| compound | symmetry | system | functional | remark | highest optical phonon frequency at Γ [1/cm] | experiment |
|---|---|---|---|---|---|---|
| CsSrCO3F | P-6m2, #187 | under biaxial strain of -0.75% in the (11-20) plane | r²SCAN+D3(BJ)-ATM | without LO-TO splitting | 1456 | - |
| W2CuPd3 | Pmm2 | on the lattice of W2PtPd3 | GGA-PBEsol | without LO-TO splitting | 208 | - |
| ZrSe | P4/nmm, #129 | - | GFN1-xTB (tight binding) | doubtful: it relaxed to a cell whose proportions differ from the given one's by over 8%; without LO-TO splitting | 139 | - |
| BiGaO3 | Pcca | +1.2% uniaxial strain along [001] | GGA-PBEsol | without LO-TO splitting | 703 | - |
| ScRuCo2C | P4/mmm, #123 | under biaxial strain of -2% in the (001) plane | HSE06 | doubtful; without LO-TO splitting | 660 | - |
| CdHg3Zn4Se8 | P3m1 | - | GGA-PBEsol | without LO-TO splitting | 226 | - |
| CuIn3P2Te2 | P-4m2 | - | PET-MAD-S 1.6 (machine-learned potential) | without LO-TO splitting | 304 | - |
| Cs3TeF | Pm-3m, #221 | - | GGA-PBEsol | without LO-TO splitting | 162 | - |
| In5AlAs2Sb4 | P3m1, #156 | under biaxial strain of +1% in the (0001) plane | GGA-PBEsol | without LO-TO splitting | 333 | - |
| Th3S3H3IBr2 | Cm, #8 | - | r²SCAN+D3(BJ) | without LO-TO splitting | 1166 | - |
| Cd3Zn3SeTe5 | P3m1, #156 | - | PET-MAD-S 1.6 (machine-learned potential) | without LO-TO splitting | 217 | - |
| ZnAl2O4 | Cmcm, #63 | - | MACE-MPA-0 (machine-learned potential) | without LO-TO splitting | 701 | ZnAl2O4 (Fd-3m): highest zone-centre phonon = 758 cm⁻¹ (single crystal, Raman) |